When tetragonal TaAgPtPd (#119) (on the lattice of TaRhPtPd) is calculated with LDA, the DOS within ~0.2 eV of E$_{F}$ is 0.878 states/eV per atom and the mean Fermi speed is 2.491 10⁵ m/s.
When YSc3Cu4 (P4/mmm) (on the lattice of YSc3Pd4) is calculated with r²SCAN, the DOS within ~0.2 eV of E$_{F}$ is 0.618 states/eV per atom.
We ran mBEEF on orthorhombic Pb$_{4}$GeSn$_{3}$ (#35) (+1.2% uniaxial strain along [001]) and found that its DOS within ~0.2 eV of E$_{F}$ is 0.190 states/eV per atom.
Experiment gives unstrained Cu2MnSnS4 (I-42m) an ordered moment of 4.28 μB (single crystal, for Mn, 2 K, single-crystal neutron diffraction). We ran PBEsol on stannite Cu2MnSnS4 (I-42m) (+0.5% biaxial strain in the (110) plane) and found that its DOS within ~0.2 eV of E$_{F}$ is 0.161 states/eV per atom, its spin polarization near the Fermi level is 26.49 %, its maximum site-projected spin moment is 3.935 μB, its total energy per atom referenced to zero strain is 0.370 meV/atom and its average in-plane stress (tensile positive) is 0.609 GPa.
When orthorhombic In$_{3}$AlP$_{2}$N$_{2}$ (#35) is calculated with PBEsol, the DOS within ~0.2 eV of E$_{F}$ is 0.098 states/eV per atom.
We ran PBEsol on La3TeS2 (P-3m1) and found that its DOS within ~0.2 eV of E$_{F}$ is 0.585 states/eV per atom, its G$_{H}$ is 36.55 GPa, its VRH Young's modulus is 94.83 GPa, its elastic modulus C$_{11}$ is 125.3 GPa, its elastic modulus C$_{12}$ is 43.35 GPa and its elastic modulus C$_{13}$ is 65.01 GPa.
We ran OFR2 on trigonal Nb$_{2}$W$_{2}$MoC$_{5}$ (#156) and found that its DOS within ~0.2 eV of E$_{F}$ is 0.429 states/eV per atom.
We ran HISS on monoclinic Sr$_{2}$ZnCd$_{3}$Al$_{2}$Si$_{2}$ (#5) and found that its DOS within ~0.2 eV of E$_{F}$ is 0.202 states/eV per atom.
When orthorhombic PdNi$_{3}$Si$_{4}$ (#38) (+1% biaxial strain in the (100) plane) is calculated with r²SCAN+rVV10, the DOS within ~0.2 eV of E$_{F}$ is 0.259 states/eV per atom, the total energy per atom referenced to zero strain is 1.742 meV/atom and the average in-plane stress (tensile positive) is 2.053 GPa.
We ran LDA on tetragonal HfTiIn (#129) (on the lattice of HfZrIn) and found that its DOS within ~0.2 eV of E$_{F}$ is 1.075 states/eV per atom.
We ran r²SCAN+SOC on tetragonal Zr$_{2}$AgZn (#123) and found that its DOS within ~0.2 eV of E$_{F}$ is 0.904 states/eV per atom and its mean Fermi speed is 3.514 10⁵ m/s.
We ran r²SCAN+SOC on orthorhombic ZrSiC$_{2}$ (#31) and found that its DOS within ~0.2 eV of E$_{F}$ is 0.166 states/eV per atom.
We ran PBEsol on cubic NbNi$_{2}$Sn (#225) and found that its DOS within ~0.2 eV of E$_{F}$ is 0.590 states/eV per atom and its mean Fermi speed is 3.936 10⁵ m/s.
When tetragonal Pd$_{3}$CuSn$_{2}$ (#123) is calculated with HSE12s, the DOS within ~0.2 eV of E$_{F}$ is 0.352 states/eV per atom.
We ran r²SCAN+SOC on trigonal Y$_{3}$Zn$_{2}$Ga (#164) and found that its DOS within ~0.2 eV of E$_{F}$ is 0.729 states/eV per atom.
We ran vdW-DF-cx on trigonal TiV$_{2}$S$_{4}$Se$_{2}$ (#164) and found that its DOS within ~0.2 eV of E$_{F}$ is 0.400 states/eV per atom, its spin polarization near the Fermi level is 17.97 % and its maximum site-projected spin moment is 0.984 μB.
When trigonal Y$_{2}$CuAl$_{3}$ (#156) is calculated with HSEsol, the DOS within ~0.2 eV of E$_{F}$ is 0.315 states/eV per atom.
When tetragonal TiRhAl$_{2}$ (#99) (on the lattice of TiAgAl2) is calculated with PBEsol+SOC, the DOS within ~0.2 eV of E$_{F}$ is 0.711 states/eV per atom and the mean Fermi speed is 2.683 10⁵ m/s.
We ran PBEsol on tetragonal ZrFe$_{2}$Si$_{2}$ (#139) (on the lattice of GdFe2Si2) and found that its DOS within ~0.2 eV of E$_{F}$ is 0.765 states/eV per atom.
When orthorhombic ScInSnAl (#47) is calculated with HSE06, the DOS within ~0.2 eV of E$_{F}$ is 0.390 states/eV per atom, the G$_{H}$ is 26.00 GPa, the VRH Young's modulus is 69.42 GPa, the Hill-averaged Poisson ratio is 0.335, the longitudinal wave speed c$_{L}$ in a polycrystal is 4.209 km s⁻¹ and the polycrystalline transverse sound velocity is 2.095 km s⁻¹.
When monoclinic Ag$_{2}$Al$_{5}$ (#12) (on the lattice of Co2Al5) is calculated with HISS, the DOS within ~0.2 eV of E$_{F}$ is 0.245 states/eV per atom.
We ran r²SCAN+SOC on tetragonal HfIr$_{5}$Al$_{4}$ (#123) and found that its DOS within ~0.2 eV of E$_{F}$ is 0.189 states/eV per atom.
We ran LDA on half-Heusler MgCuSb and found that its DOS within ~0.2 eV of E$_{F}$ is 0.139 states/eV per atom.
When orthorhombic CaGaSi (#74) is calculated with PBEsol, the DOS within ~0.2 eV of E$_{F}$ is 0.355 states/eV per atom, the free-carrier plasma energy averaged over all directions is 5.624 eV and the ⟨ρλ⟩ (orientational average) is 13.55 10⁻¹⁶ Ω m².